Simulation summary

| crystal | symmetry | system | method | remark | result | experiment |
|---|---|---|---|---|---|---|
| rhombohedral SeTeZn2 | R3m | - | DFT (PBE) | - | lowest optical phonon at the zone centre (negative if imaginary) 45.05 cm⁻¹ | - |
| trigonal Ga6In2S3Se5 | P3m1 | external pressure of 1 GPa | HSE06@PBE | - | computed smallest direct gap 1.480 eV | - |
| rhombohedral Al2AsP | R3m | - | PBE+D3(BJ) | - | volume 21.5 Å³/atom | - |
| h-scandium nitride | - | - | PET-MAD-S 1.6 (machine-learned potential) | - | volume 13.3 Å³/atom | ScN (Fm-3m): volume = 10.94 Å³/atom (diffraction) |
| tetragonal Cr-Ga compound Cr2Ga | I4/mmm | lattice fixed to that of Cr2Al | LAK | - | density of states within about 0.2 eV of the Fermi level 0.719 states/eV per atom; mean Fermi velocity 3.282 10⁵ m/s | - |
| orthorhombic La-123 | Pmmm | external pressure of 10 GPa | PET-OMAD-S (machine-learned potential) | - | volume 12.6 Å³/atom | - |
| monoclinic gallium aluminum antimonide (Ga2AlSb3) | C2/m | (001) in-plane biaxial strain of -2% | PET-OMat-S (machine-learned potential) | - | energy relative to the unstrained cell 6.370 meV/atom; mean in-plane stress, positive in tension -2.252 GPa | - |
| monoclinic BiSb3SeTe5 | Cm | - | rev-vdW-DF2 | doubtful: it relaxed to a cell whose proportions differ from the given one's by over 8% | volume 32.2 Å³/atom | - |
| orthorhombic AlAs3Ga3Sb | Amm2 | - | DFT (r2SCAN) | - | lattice constant a 4.096 Å; lattice constant b 8.191 Å; lattice constant c 11.57 Å; density 4.986 g/cm³; mean distance to the nearest neighbour 2.479 Å | - |
| wurtzite magnesium selenide | P63mc | - | SevenNet-0 (machine-learned potential) | - | lowest optical phonon at the zone centre (negative if imaginary) 64.97 cm⁻¹ | - |
| Sb2SeTe2 | - | two-dimensional structure, uniaxially strained by +0.75% along a shortest lattice vector | DFT (PBEsol) | - | energy relative to the unstrained cell 0.286 meV/atom; uniaxial stress, positive in tension 0.438 N/m | - |
| trigonal scandium iron nitride (Sc5FeN6) | P-3m1 | - | PET-OMat-S (machine-learned potential) | - | bulk modulus 195 GPa | - |
| rock-salt lead selenide | Fm-3m | - | GW (G0W0@PBE) | - | computed smallest direct gap 0.726 eV | smallest direct gap = 0.29 eV (rocksalt, 300 K) |
| SnGeSi4 | P3m1 | - | revPBE | - | computed smallest direct gap 0.270 eV | - |
| monoclinic silver copper chromium oxide (AgCuCr2O4) | C2/m | [100]–[010] shear strain: +4.5% | DFT (PBEsol) | - | net moment 0.75 μB/atom | - |
| rhombohedral tantalum tungsten carbide (Ta3W2C5) | R-3m | external pressure of 2 GPa | DFT (PBEsol) | - | volume 10.6 Å³/atom | - |
| trigonal Ag-Cu-Al compound Ag2CuAl | P3m1 | -0.8% uniaxial deformation along [11-20] | DFT (PBEsol) | - | volume 15.0 Å³/atom | - |
| tetragonal indium gallium phosphide (InGa2P3) | I-4m2 | -1.2% uniaxial deformation along [100] | rVV10 | - | hole mass (harmonic mean over directions) 0.176 m_e | - |
| Ni4HCl | P2/m | - | DFT (PBE) | - | energy of formation 0.19 eV/atom | - |
| monoclinic cesium rubidium manganese oxide (Cs4Rb2Mn2O7) | P21/c | - | PBE+U | - | computed gap between filled and empty bands at the mesh's k-points, which can be wider than the band gap (0 if under 0.1 eV) 0.00 eV | - |
| monoclinic tantala | C2/m | C2/m before relaxation | HSE06@PBE | - | computed band gap 3.91 eV | Ta2O5 (phase not stated): band gap = 4.0 eV (n-type) |
| 19H-silicon carbide | - | - | GFN1-xTB (tight binding) | - | mean electron mass 0.62 m_e | SiC (alpha, wurtzite, P63mc): electron mass = 0.6 m_e (300 K) |
| tetragonal copper dialuminide | I4/mmm | - | DFT (PBEsol) | - | density 4.556 g/cm³; mean distance to the nearest neighbour 2.607 Å; lattice constant a 2.762 Å; lattice constant c 11.23 Å; mean distance from the Cu site to its 14 nearest neighbours 2.834 Å | a = 4.04, c = 5.8 Å (θ', tetragonal, precipitate in Al-Li alloys); CuAl2 (I4/mcm): density = 4.35 g/cm³ |
| defect chalcopyrite ZnGa2S4 | I-4 | - | DFT (PBEsol) | - | volume 20.4 Å³/atom | - |